Simulation summary

Within r2SCAN+D3(BJ), V_{O}^0 in BiSO (I4/mmm, #139) (30 atoms per supercell) is found to have a calculated widest gap near the Fermi level of 0.622 eV and a calculated gap between filled and empty levels of 0.622 eV.

Mg substituting for Sn (site 1 of 2) in SnS2 (R-3m) (1 in 12) was studied in r2SCAN+rVV10, where its lattice constant a equals 3.657 Å, its lattice constant c equals 53.00 Å, its mean distance from the doped site to its 6 nearest neighbours equals 2.584 Å and its change in volume per atom equals -1.504 %.

Within N12-SX, the (110) surface of NaO (disodium peroxide) (Cmce, #64) (film 10.7 angstroms in thickness) is found to have an electron affinity of 1.10 eV.

Within r²SCAN, Mg_{La}^0 in MgLa3O (Pm-3m, #221) (40 atoms per supercell) is found to have a density of states within about 0.4 eV of the Fermi level of 0.816 states/eV per atom.

Within TASK, Ir substituting for Sb (site 1 of 2) in Ca2Sb2O7 (Imma) (1 in 8) is found to have a net spin moment of the cell of 2 μB and a largest spin moment on one atom of 1.248 μB.

Within HSE, Sc2Se3 (Pnma) is found to have a calculated band gap of 0.99 eV. Experimentally, Sc2Se3 (Fddd) has a band gap of 2.13 eV.

SrVAlS4 (P4/nbm, #125) was studied in vdW-DF, where its net moment equals 0.29 μB/atom.

CoPt2Ni3 (P3m1) was studied in PET-OMat-S (machine-learned potential), where its lowest optical phonon at the zone centre (negative if imaginary) equals 47.46 cm⁻¹.

Within GW (G₀W₀@HSE06), cubic spinel zinc orthogermanate is found to have a calculated band gap of 4.19 eV. Experiment gives Zn2GeO4 (R-3) a band gap of 4.9 eV (300 K).

wurtzite GaN (P63mc) was studied in r²SCAN, where its lattice constant a equals 3.183 Å and its lattice constant c equals 5.184 Å. Experiment gives it a = 3.19, c = 5.19 Å (wurtzite, 300 K).

Within r²SCAN, CrHfAs2 (P-3m1, #164) is found to have a lattice constant a of 3.708 Å and a lattice constant c of 6.211 Å.

Within r²SCAN, the (100) SrMgAu5 surface (I-4m2, #119) (film 10.7 angstroms in thickness) is found to have a surface energy of 0.98 J/m2.

Within HSE, the (110) YCuP surface (I41md, #109) (film 5.5 angstroms in thickness) is found to have an electron affinity of 3.02 eV.

Within GGA-PBEsol, the (001) perovskite CaCrO3 surface (film 10.5 angstroms in thickness) (remark: not the ground state) is found to have a work function of 4.58 eV.

Within GGA-PBEsol, V2CuAu3 (Pm, #6) is found to have a mean distance from Au to its 10 nearest neighbours of 2.764 Å and a mean distance from Cu to its 10 nearest neighbours of 2.752 Å.

Within r²SCAN, a neutral N interstitial in TiAgAl2 (I-4m2) (36-atom cell) is found to have a largest shift of a host atom of 0.220 Å.

Within r²SCAN, Bi_{As} in zinc-blende boron monoarsenide (substitution level 1/27) is found to have a substitution energy of 2.68 eV.

The (100) surface of FeB (iron monoboride) (Cmcm, #63) (film 8.5 angstroms in thickness) was studied in HSE, where its density of states within about 0.2 eV of the Fermi level equals 0.233 states/eV per atom, its spin polarisation near the Fermi level equals 2.09 % and its largest spin moment on one atom equals 2.690 μB.

Within SCAN, triclinic bismuth orthotantalate is found to have a calculated widest gap near the Fermi level of 3.338 eV and a calculated gap between filled and empty levels of 3.338 eV. When BiTaO4 (P-1) is measured, the band gap is 3.06 eV (powder, UV-vis diffuse reflectance).

Within HSE, LiCuGa2Se4 (I-42m, #121) is found to have a mean electron mass of 0.16 m_e.

Mg2LaPt (Cmcm) was studied in HSE, where its energy of formation equals -0.79 eV/atom.

Al2SeSTe (Cc) was studied in r²SCAN, where its volume equals 27.2 Å³/atom.

Within r²SCAN, Ag2Zn2TeO6 (C2/m, #12) is found to have a volume of 13.9 Å³/atom.

Y_{Zr} (6-fold site) in Zr3AlC2 MAX phase (P63/mmc, #194) (substitution level 1/18) was studied in PET-OMAD-S (machine-learned potential), where its substitution energy equals 1.60 eV.

The (110) surface of MnGa2O4 (C2/m) (8.6 Å film) was studied in HSE (remark: not the ground state), where its surface energy equals 0.90 J/m2.

Within GGA-PBEsol, SnGe4C2Si (I-4, #82) is found to have a calculated band gap of 0.33 eV.

Within HSE, P_{i}^0 in In3Ga2Al3P8 (Pm, #6) (32 atoms per supercell) (remark: doubtful) is found to have a calculated widest gap near the Fermi level of 0.441 eV, a net spin moment of the cell of 1 μB and a largest spin moment on one atom of 0.195 μB.

CsSnF2Br (Cm, #8) was studied in GGA-PBEsol, where its calculated widest gap near the Fermi level equals 2.884 eV and its calculated gap between filled and empty levels equals 2.884 eV.

V_{Cu}^0 in K2CuP (Cmcm, #63) (32 atoms per supercell) was studied in r²SCAN, where its largest shift of a host atom equals 0.204 Å.

The (100) surface of KSnBr3 (potassium tin tribromide) (Cmcm, #63) (film 4.3 angstroms in thickness) was studied in HSE, where its calculated smallest direct gap equals 3.142 eV.

the (10-11) RuNi2Cu2 surface (R-3m, #166) (film 8.8 angstroms in thickness) was studied in rev-vdW-DF2 (remark: doubtful: it includes the strain energy of another functional's geometry), where its surface energy equals 2.42 J/m2.

Within r²SCAN, V_{Ru}^0 (site 1 of 2) in Ru3CoRh2Al6 (Cmmm, #65) (36 atoms per supercell) is found to have a mean outward shift of the defect site's first shell of neighbours of -0.015 Å and a largest shift of a host atom of 0.031 Å.